Simulation summary

At the HSE06 level, a freestanding sheet of Sc2Ge2Se5 (biaxially strained in plane by -1%) shows a calculated direct gap Eg,dir of 1.241 eV. Experiment gives AlAs (F-43m) a smallest direct gap of 3.01 eV (300 K). At the revPBE level, wurtzite AlAs (P63mc) shows a calculated direct gap Eg,dir of 1.748 eV. At the LDA level, ZnPbF4 (Cmmm) shows a calculated direct gap Eg,dir of 3.431 eV. According to HSEsol, ordered Mg0.25Cd0.5Zn0.25O (P3m1) (-1.5% isotropic strain within the (0001) plane) has a calculated direct gap Eg,dir of 1.326 eV. At the PBE0 level, Ca3AsSb (Pm-3m) (uniaxial [110] strain of +2.4%, laterally clamped) shows a calculated direct gap Eg,dir of 1.518 eV. When unstrained SbSI (paraelectric, Pnma) is measured, the smallest direct gap is 1.88 eV (along c, 298 K, E parallel to c, absorption edge). At the LDA level, SbSI (Pnma) (+2% biaxial strain in the (001) plane) shows a calculated direct gap Eg,dir of 1.508 eV. According to PBE+D3, Ga6SeS5 (Cm) has a calculated direct gap Eg,dir of 1.373 eV. At the HSE06 level, a freestanding sheet of ordered Sn0.5Ge0.5O2 shows a calculated direct gap Eg,dir of 4.865 eV. Experimentally, CdSe (F-43m) has a band gap of 1.7 eV (sphalerite, 300 K, direct). According to r2SCAN, zinc-blende CdSe (F-43m) has a calculated direct gap Eg,dir of 1.024 eV. Experimentally, unstrained LiCl (rock salt, Fm-3m) has a band gap of 9.4 eV (mostly low-temperature values). According to PBE+D4, rock-salt LiCl (Fm-3m) (+3% biaxial strain in the (110) plane) has a calculated direct gap Eg,dir of 5.982 eV. At the PBEsol0 level, ordered InP0.5As0.5 (P-4m2) shows a calculated direct gap Eg,dir of 1.032 eV. According to HSE06@PBE, AlGa2In3P6 (P3m1) (+1.2% isotropic strain within the (0001) plane) has a calculated direct gap Eg,dir of 1.460 eV. At the HSE06@PBE level, ordered Mg0.5Zn0.5Br2 (Cmmm) shows a calculated direct gap Eg,dir of 3.329 eV. As measured, unstrained InS (orthorhombic, Pnnm) has a smallest direct gap of 2.58 eV (single crystal, 10 K, optical absorption). At the revPBE+D3(BJ) level, InS (C2/m) (+1% isotropic strain within the (001) plane) shows a calculated direct gap Eg,dir of 1.235 eV. According to HSE06@PBE, GeSiO4 (Cmmm) (+2% uniaxial strain along [100], other dimensions held) has a calculated direct gap Eg,dir of 4.427 eV. When Al0.5Ga1.5O3 (alloy, monoclinic beta, C2/m) is measured, the band gap is 5.15 eV (film, XPS energy loss onset). At the PBE level, AlGa3O6 (R3) shows a calculated direct gap Eg,dir of 3.476 eV. According to HSEsol, marcasite-type RuAs2 (Pnnm) (at 8 GPa) has a calculated direct gap Eg,dir of 1.451 eV. In the lab, unstrained MgO (cubic, Fm-3m) shows a band gap of 7.5 eV. According to HSE06@PBE, h-MgO (P63/mmc) (+2.25% [0001] uniaxial strain) has a calculated direct gap Eg,dir of 4.752 eV. At the PBE0@PBE level, ZnSiN2 (P3m1) shows a calculated direct gap Eg,dir of 2.745 eV. At the GFN1-xTB (tight binding) level, Ge3Si11 (R3m) (uniaxial [0001] strain of +1%, laterally clamped) shows a calculated direct gap Eg,dir of 0.934 eV. In the lab, NbScO4 (monoclinic wolframite-type, P2/c) shows a band gap of 4.8 eV (powder, UV-vis diffuse reflectance). At the HSE03 level, NbScO4 (P-4m2) shows a calculated direct gap Eg,dir of 3.348 eV. At the HSE06 level, ordered Sc0.25Ga0.25Al0.5N (Pm) (-0.8% isotropic strain within the (001) plane) shows a calculated direct gap Eg,dir of 4.543 eV. According to GW (G0W0@PBE), In2TeSe (P3m1) has a calculated direct gap Eg,dir of 0.660 eV. At the GW (G0W0@PBE) level, ordered Mg0.5Hg0.5S (P-4m2) (-1.2% isotropic strain within the (001) plane) shows a calculated direct gap Eg,dir of 1.979 eV. According to mBJ, Ga5AlN6 (R3) has a calculated direct gap Eg,dir of 3.245 eV. Experiment gives TaYO4 (C2/c) a band gap of 5.0 eV (transmittance). According to GW (G0W0@PBE), TaYO4 (P-4m2) has a calculated direct gap Eg,dir of 4.006 eV. According to HSE06@PBE, Sr2NCl (R-3m) (-2% biaxial strain in the (0001) plane) has a calculated direct gap Eg,dir of 2.984 eV. At the HSE03 level, a freestanding sheet of Bi2Te3 shows a calculated direct gap Eg,dir of 1.681 eV. According to HSE06, ordered Hf0.5Zr0.25Ti0.25O2 (P2) (+1.6% [001] uniaxial strain) has a calculated direct gap Eg,dir of 4.551 eV. According to HSE06@PBE, Zn2Hg3MgS6 (P3m1) has a calculated direct gap Eg,dir of 1.221 eV. According to r²SCANh, ordered In0.75Al0.25N (Cmmm) has a calculated direct gap Eg,dir of 1.374 eV. In experiments on Mg0.25Zn0.75O (alloy, wurtzite, P63mc), the band gap is 3.8 eV (film, 300 K, optical absorption). At the PBE level, ordered Mg0.25Zn0.75O (R-3m) shows a calculated direct gap Eg,dir of 1.471 eV.